Calculated properties

With transition-state theory on ωB97M-V//r²SCAN+rVV10, we obtain for the reaction B-O-H* + Hf(NMe2)4 → B-O-Hf(NMe2)3* + HNMe2 (next cycle's ligand exchange; following O-H* + BCl3 → O-BCl2* + HCl and then O-BCl2* + H2O → O-BCl(OH)* + HCl and then O-BCl(OH)* + H2O → O-B(OH)2* + HCl; the grafted B is bonded to one O of the surface) on α-cristobalite SiO2(101) surface with a single-silanol density of 4.9 nm⁻² (slab model with a 1.63 nm² lateral cell) (remark: r2SCAN+rVV10 missed its lab check on barriers; a lower path may exist; the products lie above the transition state) a log10 of the rate constant of crossing the barrier in s⁻¹ (from the adsorbed state, 100 °C) of 4.9, a log10 of the rate constant of crossing the barrier in s⁻¹ (from the adsorbed state, 200 °C) of 6.5, a log10 of the rate constant of crossing the barrier in s⁻¹ (from the adsorbed state, 300 °C) of 7.5 and a log10 of the rate constant of crossing the barrier in s⁻¹ (from the adsorbed state, 400 °C) of 8.3.

Calculations on the etch step CF3I(g) → CF3 (on 1 Hf and 1 O) + I (on 2 Hf) (CF3I breaking its C-I bond) on pristine monoclinic HfO2(-111) (periodic surface cell, 1.31 nm² in area) with transition-state theory on rev-vdW-DF2//r²SCAN+rVV10 (remark: not checked against measurements) yield a log10 of the rate of crossing the barrier in s⁻¹ (from the gas at 1 Torr, per free site, 25 °C) of -20.6, a log10 of the rate of crossing the barrier in s⁻¹ (from the gas at 1 Torr, per free site, 250 °C) of -11.3, a log10 of the rate of crossing the barrier in s⁻¹ (from the gas at 1 Torr, per free site, 600 °C) of -6.1, a log10 of the rate constant of crossing the barrier in s⁻¹ (from the adsorbed state, 25 °C) of -17.2, a log10 of the rate constant of crossing the barrier in s⁻¹ (from the adsorbed state, 250 °C) of -4.3 and a log10 of the rate constant of crossing the barrier in s⁻¹ (from the adsorbed state, 600 °C) of 2.5.

With r²SCAN, we obtain for Li at an interstitial site (Li_i) in c-silicon (remark: may be far off, from a poor partition) a Bader charge of the Li atom (defect charge +1) of 0.85 e.

Calculations on gaseous SnH3Cl (name: chlorotrihydridotin) with binary-encounter-Bethe (BEB) theory on Hartree-Fock orbitals with an ωB97M-V threshold yield a peak total electron-impact ionization cross section of 8.46 Å².

With B3LYP-D4/C-PCM, we obtain for the second transition state in the aqueous cleavage of the Si-Si bond of Si(SiH3)F2-SiH3 (a cluster model of silicon) by HF with H3O⁺ (3 further explicit waters, etchant at 1 mol/L, its parts already together, associative path; at this point: Si-Si breaks and H transfer) a Si-Si distance (bond to the leaving group) of 2.994 Å and a magnitude of the imaginary frequency of 114 cm-1.

Calculations on Pd at the Cu/TaN coincidence phase boundary, (111) plane of Cu against the N-terminated (0001) plane of WC-type TaN (Γ = 1/0.66 atoms/nm², 4:3 interface supercell, twisted by 30°, TaN lattice strained -0.6% and -0.6%) with RPBE (remark: the same calculation in r2SCAN missed its lab check; an idealized interface, with no sites tried inside the TaN; the fracture surfaces are metastable) yield a Rice-Wang change in the work of separation per solute atom (negative if embrittling) (solute on the TaN fracture surface) of 1.25 eV.

With r²SCAN+rVV10 on rescaled PBEsol geometries, we obtain for a (111)-oriented surface of cubic Rh (rhodium) [Fm-3m, #225] (without surface reconstruction) (remark: not checked against measurements) a work function of 5.2 eV. When it is measured, the work function is 5.4 eV (fcc, (111) face).

Calculations on a single Pt dopant replacing a host atom 2.5 Å under the Mo(111) surface with RPBE on rescaled rev-vdW-DF2 geometries (remark: the same calculation in rev-vdW-DF2 missed its lab check on pure metals) yield a substitution energy (Pt taken from solid Pt, Mo returned to solid Mo) of 0.52 eV and a segregation energy (from the like site 5.2 Å deep, negative if this site is favored) of 0.00 eV.

With HSE06, we obtain for substitutional Ge on the W site (Ge_W) in 2H-tungsten diselenide a lowest stable charge of -2 e.

Calculations on an O atom (bonded to 2 In and 1 Ga; 3.38 Å from the defect) at interstitial H (charge -1; as H on metal; nearest metals In at 1.8 Å, In at 2.0 Å, Ga at 2.8 Å, In at 3.0 Å and Ga at 3.1 Å) in amorphous In-Ga oxide (In:Ga = 3:1) with r²SCAN (remark: such values missed their lab check; a learned potential made the glass; usually not the lowest form at this charge) yield a quadrupole coupling C_Q of ¹⁷O of 3.94 MHz and a field-gradient asymmetry η of 0.57.

Calculations on a pair made of substitutional B on the Si site and substitutional P on the Si site (B_Si–P_Si) in β-silicon carbide (energetically preferred configuration in each charge state) with DD-r²SCAN (remark: not checked against measurements) yield a relaxation volume (charge 0) of -8.9 Å³, a slope of the formation energy with tensile biaxial strain in the (001) plane (charge 0, minimum over orientations) of 173 meV/%, a slope of the formation energy with tensile biaxial strain in the (001) plane (charge 0, maximum over orientations) of 178 meV/%, a slope of the formation energy with tensile strain under uniaxial stress along [110] (charge 0, minimum over orientations) of 89 meV/% and a slope of the formation energy with tensile strain under uniaxial stress along [110] (charge 0, maximum over orientations) of 95 meV/%.

Calculations on the reaction Hf(NMe2)4 → Hf(NMe2)3* + NMe2* (Hf(NMe2)4 = tetrakis(dimethylamido)hafnium) at a full inhibitor layer of aniline (bound by aniline → aniline*; 1.8 per nm²) on clean platinum (111) surface (at a gas pressure of 10 Pa, in a 1.67 nm² simulation cell) with transition-state theory on r²SCAN+rVV10 (remark: not checked against measurements; an unconfirmed saddle; the inhibitors move aside, over an unknown barrier; with estimated vibrations) yield a log10 of the prefactor of the reaction from the adsorbed state in s⁻¹ (250 °C) of 11.7 and a log10 of the rate constant of the reaction from the adsorbed state in s⁻¹ (250 °C) of -3.5.

Calculations on Cl on O's site in amorphous InGaZnO4 (at an O site originally bonded to Ga at 1.83 Å, Zn at 1.93 Å, Zn at 1.96 Å) with HSE06 (relaxed in HSE06) (remark: a learned potential made the glass; not checked against measurements; one site in one model; includes a lasting rearrangement of the glass) yield a transition level below conduction band (+1/-1) of -1.09 eV.

Calculations on the aqueous oxidation of the Si-C bond of Si(OH)3-CH2SiH3 (a cluster model of SiC or SiCO) by HO2⁻ (reactants plus 3 explicit H2O, etchant conc. 1 M, multistep oxidative route) with LC-ωPBE-D3(BJ)/SMD//B3LYP-D4 (remark: this method missed its lab check; the change with temperature is unreliable) yield a log10 of the Eyring rate per bond in s⁻¹ (80 °C, 1 mol/L of etchant) of -10.2.

Calculations on amorphous indium gallium zinc oxide (In:Ga:Zn = 5:1:3 in atomic ratio) with interstitial hydrogen (Q = +1, μ3-hydroxo, r(In–O) = 2.18, 2.25 Å, r(Zn–O) = 2.20 Å, shortest r(H···O′) = 2.0 Å) with r²SCAN (remark: a learned potential made the glass; this method's wavenumbers just missed their lab check) yield a harmonic O-H stretch wavenumber of 3474 cm-1, a O-H bond length of 0.978 Å and a Bader charge of H of 0.58 e.

With rev-vdW-DF2 on r²SCAN+rVV10 geometries, we obtain for one Ta atom on free-standing monolayer h-BN with a divacancy (remark: the same calculation in r2SCAN+rVV10 missed its lab check) a binding energy (at its deepest site, against the free atom, positive if bound) of 10.13 eV, an energy relative to the free atom (at the transition state for passing through) of -9.16 eV, an energy relative to an adatom on the pristine sheet (at its deepest site) of -9.47 eV and an energy relative to an adatom on the pristine sheet (at the transition state for passing through) of -8.49 eV.

With RPBE + dilute-defect thermodynamics, we obtain for Al2Y [Fd-3m] (0.2 at.% excess Y) (remark: the same calculation in r2SCAN missed its lab check on diffusion in compounds; a lower path may exist) an effective activation energy at 300 °C of diffusion by the Y interstitial, formation plus migration of 4.96 eV.

With r²SCAN-D4//ωB97X-D3(BJ), we obtain for the gas-phase dissociative electron attachment e⁻ + AlH2(vinyl) → AlH(vinyl)⁻ + H (remark: not checked against measurements) a thermochemical threshold energy at 0 K of 2.53 eV.

With r²SCAN, we obtain for La,Si-codoped polar orthorhombic (Pca2_1) Hf0.5Zr0.5O2 with La on 12.5% and Si on 6.25% of the cation sites and compensating vacancies on 3.12% of the O sites (zero pressure, one Hf13Zr13La4Si2O62 SQS) (remark: the polar phase is strongly distorted) a mean static permittivity (at fixed strain) of 25.6, a static permittivity along the long axis a (at fixed strain) of 24.8, a static permittivity along b (at fixed strain) of 24.7 and a static permittivity along the polar axis c (at fixed strain) of 27.3.

With RPBE-D3//r²SCAN+rVV10, we obtain for H atom adsorbed on bare GaN(10-10) (θ = 1.01 nm⁻²) (remark: not checked against measurements) an adsorption energy (negative if bound) of -2.98 eV and an adsorption energy (against half a free H2 molecule) of -0.69 eV.

With optB88-vdW//r²SCAN+rVV10, we obtain for the reaction [C4H9S]* + Ru(tmm)(CO)3 → [C4H9S]Ru(tmm)(CO)2* + CO (Ru(tmm)(CO)3 = tricarbonyl(trimethylenemethane)ruthenium) at a full inhibitor layer of butanethiol (bound by BuSH + OH* → C4H9S* + H2O; 3.8 per nm²), less one molecule per cell, on disordered RuO2 layer on Ru(0001), with 3.8 OH per nm² (a model of ruthenium's native oxide) (1.57 nm² cell) (remark: not checked against measurements; its electronic state is in doubt; one patch of a glass that a learned potential made; the reference layer relaxed to a lower form) a reaction energy (from the separated reactants to the adsorbed products) of 0.44 eV and a reaction energy (from the separated reactants to the separated products) of 0.76 eV.

With r²SCAN, we obtain for Ni on Os's site at the I2 stacking fault on (0001) in Os [P63/mmc] (remark: not checked against measurements; the reference site may not be converged) a segregation energy (on the site nearest the fault plane, negative if bound) of -0.289 eV.

Calculations on an O atom (bonded to 2 In and 2 Zn; 3.39 Å from the defect) at interstitial H (charge -1; as H on metal; nearest metals Zn at 1.7 Å, Zn at 1.8 Å, In at 2.1 Å, Zn at 3.1 Å and Zn at 3.7 Å) in non-crystalline In-Zn oxide of metal composition In:Zn = 1:2 with r²SCAN (remark: not checked against measurements; a learned potential made the glass; usually not the lowest form at this charge; without the cell's charged background, about 0.2 eV higher per unit of positive charge; with the core hole its sign may differ) yield an initial-state O 1s binding-energy shift (relative to its element's mean in the defect-free film) of -0.20 eV and an initial-state O 1s binding-energy shift (relative to the same atom without the defect) of -0.05 eV.

With harmonic transition-state theory on rev-vdW-DF2, we obtain for Al(CH3)I(a) → Al(CH3)(a) + I(a) on the Al-terminated (110) face of Al3Ti (remark: this method missed its lab check on barriers) a log10 of the forward rate constant in s⁻¹ (200 °C) of 11.9, a log10 of the forward rate constant in s⁻¹ (300 °C) of 12.0, a log10 of the forward rate constant in s⁻¹ (400 °C) of 12.0 and a log10 of the backward rate constant in s⁻¹ (300 °C, per site at unit coverages) of 12.3.

With PBE0-D3(BJ)//ωB97X-D3(BJ), we obtain for the gas-phase dissociative ionization e⁻ + Rh(NH2) → Rh⁺ + NH2 + 2 e⁻ (remark: not checked against measurements; an atom's spin-orbit lowering may be too small) a thermochemical threshold energy at 0 K of 10.03 eV.

Calculations on (La, Na) co-doped Ruddlesden-Popper Sr2TiO4 (1 La and 1 Na on Sr sites per 4 formula units) (lowest arrangement found, stress-free, space group Cm, the ideal Ruddlesden-Popper cell's axes a ≤ b) with LDA (remark: not checked against measurements) yield a lattice constant a of 3.821 Å, a lattice constant b of 3.822 Å, a lattice constant c of 12.357 Å, a volume per formula unit of 90.24 Å³, a mean bond angle at the anions that join octahedra of 174.0 degrees and a largest deviation of a cell angle from 90° of 0.1 degrees.

Calculations on CHCHCHCHCO on the (0001) surface of cobalt with r²SCAN+rVV10//rev-vdW-DF2 (remark: the same calculation in rev-vdW-DF2 missed its lab check) yield a formation energy (against CH4(g), H2O(g) and H2(g)) of 6.09 eV.

Calculations on an ordered monolayer of the phosphonic acid C8H19O3P (R-PO(OH)2 → RPO3H* + ½ H2, R = octyl) on bare Ru(0001) (4.54 molecules per nm², 2 per cell) with rev-vdW-DF2 (remark: this kind of calculation missed its lab check; such tilts were far too large) yield a mean tilt of the tails from the surface normal of 39.5 degrees.

Calculations on an In atom (with a share of the trapped electrons; neighbours O at 2.13, 2.13, 2.22, 2.52 and 2.63 Å; nearest metal In at 3.15 Å; 1.77 Å from the defect) at an O vacancy (charge 0; the missing O was bonded to 3 In; nearest metals In at 1.8 Å, In at 1.8 Å, In at 2.1 Å, Ga at 3.6 Å and Zn at 3.7 Å) in amorphous multicomponent oxide with In, Ga and Zn cations in a mole ratio of 3:1:2 with HSE06 ΔSCF on r²SCAN geometries (remark: not checked against measurements; a learned potential made the glass) yield a core-level In 3d binding-energy shift (relative to its element's mean in the defect-free film) of -0.42 eV.

With PBEsol, we obtain for nickel replacing molybdenum at a (112)[1-10] symmetrical tilt boundary in C11b MoSi2 (1.22 at/nm² of solute) (remark: not checked against measurements) a segregation energy from the same sort of site in bulk MoSi2 (negative if bound) (most stable site) of -0.62 eV.

Calculations on the reaction GeCl2(g) + H* → GeHCl2* (insertion in a surface bond) at a surface Ge atom next to Ge on hydrogen-covered Si(001) with a (2×1) reconstruction (simulation box cross-sectional area: 2.36 nm2) with HSE06-D3(BJ)//r²SCAN+rVV10 with a CCSD(T) cluster correction (remark: not checked against measurements) yield an activation barrier (from the adsorbed state) of 1.22 eV, a transition-state energy (relative to the separated reactants) of 0.62 eV, a reverse barrier of 1.81 eV and an overall barrier (largest rise from any state to a later one) of 1.22 eV.

Calculations on orthorhombic Pt5 Ti3 [Ibam, #72] (r2SCAN-relaxed structure, a < c < b) with r²SCAN + spin-orbit coupling yield a ballistic conductance per area (across the (001) plane) of 0.296 ×10¹⁵ S/m², a ballistic conductance per area (across the (100) plane) of 0.366 ×10¹⁵ S/m², a ballistic conductance per area (across the (010) plane) of 0.239 ×10¹⁵ S/m², a ballistic conductance per area (across the (110) plane) of 0.349 ×10¹⁵ S/m², a ballistic conductance per area (across the (101) plane) of 0.342 ×10¹⁵ S/m² and a ballistic conductance per area (across the (011) plane) of 0.288 ×10¹⁵ S/m².